Simulation summary

With PET-OMat-S (machine-learned potential), we obtain for Pb3Sn3S5Se (Cm) (-1.5% equibiaxial strain in (001)) a mean atomic volume of 26 Å³ per atom.

Calculations on FePS3 (iron thiophosphate) (C2/m) (-1.2% equibiaxial strain in (001)) with optB88-vdW (remark: not the ground state) yield a mean atomic volume of 19 Å³ per atom. As measured, unstrained FePS3 (C2/m) has a volume of 19.73 Å³/atom (diffraction).

With PBE, we obtain for NaNdZr2O6 (Fm-3m) (at 20 GPa) a mean atomic volume of 13 Å³ per atom.

With PBE, we obtain for PbSnO2S (P4/mmm) a mean atomic volume of 18 Å³ per atom.

Calculations on Mg2GeSiN4 (Pc) (uniaxial [100] strain of -1.6%) with PBEsol yield a mean atomic volume of 11 Å³ per atom.

Calculations on In2Ga2AlN5 (R-3m) with MACE-MPA-0 (machine-learned potential) yield a mean atomic volume of 11 Å³ per atom.

Calculations on RbNaPb2Br6 (P4/mmm) with SevenNet-l3i5 (machine-learned potential) yield a mean atomic volume of 42 Å³ per atom.

With PBE, we obtain for KYAg8 (C2/m) (-4.5% biaxial strain in the (001) plane) a mean atomic volume of 23 Å³ per atom.

Calculations on SnSSe (P1) with PET-OMat-S (machine-learned potential) yield a mean atomic volume of 33 Å³ per atom.

Calculations on ferruccite (NaBF4) (Cmcm) (-0.5% biaxial strain in the (100) plane) with SevenNet-0+D3(BJ) (machine-learned potential) yield a mean atomic volume of 12 Å³ per atom. Measurements on unstrained NaBF4 (Cmcm) find a volume of 12.11 Å³/atom (diffraction).

With MACE-MPA-0 (machine-learned potential), we obtain for SnSi2 (I-4m2) a mean atomic volume of 25 Å³ per atom.

Calculations on SnReS3Se (P3m1) (+1.5% equibiaxial strain in (0001)) with optB88-vdW yield a mean atomic volume of 22 Å³ per atom.